## SnSi$_2$ (space group I4$_1$/amd, #141)
HSE12s results
calculated bandgap energy: 0.55 eV

## TaAgZn$_2$ (space group P4mm, #99)
vdW-DF2 results
calculated bandgap energy: 0.00 eV

## LiMgIrSn (space group F$\bar{4}$3m, #216)
HISS results
calculated bandgap energy: 0.00 eV

## Pb$_3$SiO$_8$ (space group Cmmm, #65), on the lattice of Sn3SiO8
HSE06 results
calculated bandgap energy: 1.66 eV

## HfWTi$_2$C$_4$ (space group R3m, #160)
HSE03 results
calculated bandgap energy: 0.00 eV

## ScRhGaAl4 (space group P4/mmm)
revTPSS results
calculated bandgap energy: 0.00 eV

## In4AlPAs4 (space group Imm2), +2% uniaxial strain along [100]
HSE06 results
calculated bandgap energy: 0.87 eV

## InAl$_3$P$_3$Sb (space group Pmm2, #25), -3% biaxial strain in the (001) plane
r2SCAN-L results
calculated bandgap energy: 0.79 eV

## Ga2AlAs3 (space group P3m1), at 4 GPa
HSE12s results
calculated bandgap energy: 1.95 eV

## Ba3SrGe2S8 (space group Pm)
B3LYP results
calculated bandgap energy: 3.90 eV

## CuBS2 (space group I-42d), +1% uniaxial strain along [110], other dimensions held
HISS results
calculated bandgap energy: 3.23 eV
expt.: CuBS2 (I-42d): optical gap 3.61 eV (at an unstated temperature, by diffuse reflectance, on a powder)

## RbC (space group Immm, #71)
HSE06 results
calculated bandgap energy: 4.40 eV

## BaGeAs$_2$O$_8$ (space group C2/m, #12)
SCAN results
calculated bandgap energy: 3.75 eV

## PdAl (space group Pmmn)
v2-sregTM results
calculated bandgap energy: 0.00 eV

## Y2Mn2FeCoGe4 (space group C222)
MVS results
calculated bandgap energy: 0.00 eV

## ZrAuCl6 (space group P-1)
PBEsol+SOC results
calculated bandgap energy: 0.00 eV